Simulation summary

At the HSE06 level, Sc3AlN4 (I4/mmm) shows a calculated band gap of 1.40 eV.

At the DD-RSH-CAM level, SrCa5S2Se4 (C2/m) shows a calculated band gap of 3.77 eV.

According to HLE17, In3NP2 (P6_3mc) has a calculated band gap of 0.00 eV.

According to PBEsol, wurtz-stannite AgCd2GaSe4 (Pmn21) has a calculated band gap of 0.41 eV. As measured, AgCd2GaSe4 (Pmn21) has a band gap of 1.7 eV (293 K, optical absorption edge).

According to r²SCAN-L, CuPt3Cd8 (Pm-3m) has a calculated band gap of 0.00 eV.

According to HSE06, Si2CGe (I-42d) ((001) biaxial strain, ε = -0.75%) has a calculated band gap of 1.24 eV.

At the GW (G0W0 from PBEsol) level, BAl4Sb5 (I-4) shows a calculated band gap of 1.41 eV.

At the WC level, Y4AgIn (P4/mmm) shows a calculated band gap of 0.00 eV.

At the HSE06 level, Rb2NaRhI4Br2 (C2/m) (at 2 GPa) shows a calculated band gap of 1.95 eV.

According to HSE06, Hf2ZrMoSe8 (C2/m) (remark: not the ground state) has a calculated band gap of 0.00 eV.

At the evGW0@r²SCAN level, Al2BP3 (P3m1) (uniaxial strain ∥ [0001]: +2%) shows a calculated band gap of 1.86 eV.

At the vdW-DF3-opt2 level, Zn2Al (Fm-3m) shows a calculated band gap of 0.00 eV.

According to HSE06, Lu2NO (R-3m) has a calculated band gap of 0.00 eV.

According to HSE06, ZrZnNi4 (F-43m) (at 2.5 GPa) has a calculated band gap of 0.00 eV.

At the HISS level, LiK2BiCl6 (R3) shows a calculated band gap of 5.21 eV.

At the r2SCAN level, La2CuC (Immm) shows a calculated band gap of 0.00 eV.

According to HSE06, Pd3AgCu2 (P-3m1) (+3.6% shear strain between [11-20] and [0001]) has a calculated band gap of 0.00 eV.

According to optB88-vdW, SrHOI (P6_3mc) (at 3 GPa) has a calculated band gap of 3.77 eV.

At the PBEsol level, GaAl4As5 (Imm2) shows a calculated band gap of 1.34 eV.

According to PBEsol, RuAgZn2 (Fm-3m) has a calculated band gap of 0.00 eV.

According to r²SCANh, AgMnInTe3 (P1) has a calculated band gap of 1.36 eV.

At the vdW-DF-cx level, Mo2Nb2CN3 (Pmm2) shows a calculated band gap of 0.00 eV.

At the HISS+SOC level, Cu3TaS2Te2 (Cmm2) shows a calculated band gap of 2.05 eV.

According to r2SCAN, KSr2O6I (R-3) (+1.5% (11-20) biaxial strain, out-of-plane dimension fixed) has a calculated band gap of 3.42 eV.

At the v2-sregTM level, CdBe2S2Se (Imm2) (uniaxial strain ∥ [100]: -0.8%) shows a calculated band gap of 1.84 eV.

At the PBEsol level, MgGe4Se5 (C2/m) shows a calculated band gap of 0.33 eV.

At the r2SCAN level, TiTaCu (P4/nmm) shows a calculated band gap of 0.00 eV.

At the LDA level, Ti6Mo2CuNi3 (I4mm) shows a calculated band gap of 0.00 eV.

At the vdW-DF-C09 level, VPtGa (F-43m) shows a calculated band gap of 0.23 eV.

According to r²SCAN+rVV10, HfSn3Se8 (P-3m1) has a calculated band gap of 0.45 eV.

According to HSE06, TaMoAs2 (Imm2) ((100) biaxial strain, ε = -2%) has a calculated band gap of 0.00 eV.

At the HISS level, Pb3Sn2Se4Te (R3m) (remark: doubtful: the cell's symmetry or starting geometry may have kept it from a lower structure) shows a calculated band gap of 0.66 eV.